With DFT-PBEsol, we obtain for Ag7 Cu1 (#225) (+2% biaxial strain in the (100) plane) a volume of 16.4 Å³ per atom. Calculations on CdMg2ZnTe4 (Pmm2) with PET-OMat-S (machine-learned potential) yield a volume of 33.7 Å³ per atom. Calculations on C1 Co1 Ga1 Mo1 (#187) with DFT-HSE06 yield a volume of 11.6 Å³ per atom. With vdW-DF3-opt1, we obtain for Bi2 Ru1 (#225) a volume of 24.2 Å³ per atom. Calculations on Hf1 O6 Sr2 Ti1 (#123) (at 5 GPa) with DFT-r2SCAN yield a volume of 12.6 Å³ per atom. With DFT-PBEsol, we obtain for Mn1 Pt1 S2 (#166) (spins alternating (11-20) planes) a volume of 15.0 Å³ per atom. Calculations on C14H6Mn2O6 (#2) with PET-OMAD-S+D3(BJ) (machine-learned potential) yield a volume of 11.6 Å³ per atom. As measured, it has a volume of 12.14 Å³/atom (150 K, diffraction). With PET-OMat-S (machine-learned potential), we obtain for Mn3 Pt5 (#10) (-1% biaxial strain in the (001) plane) a volume of 14.9 Å³ per atom.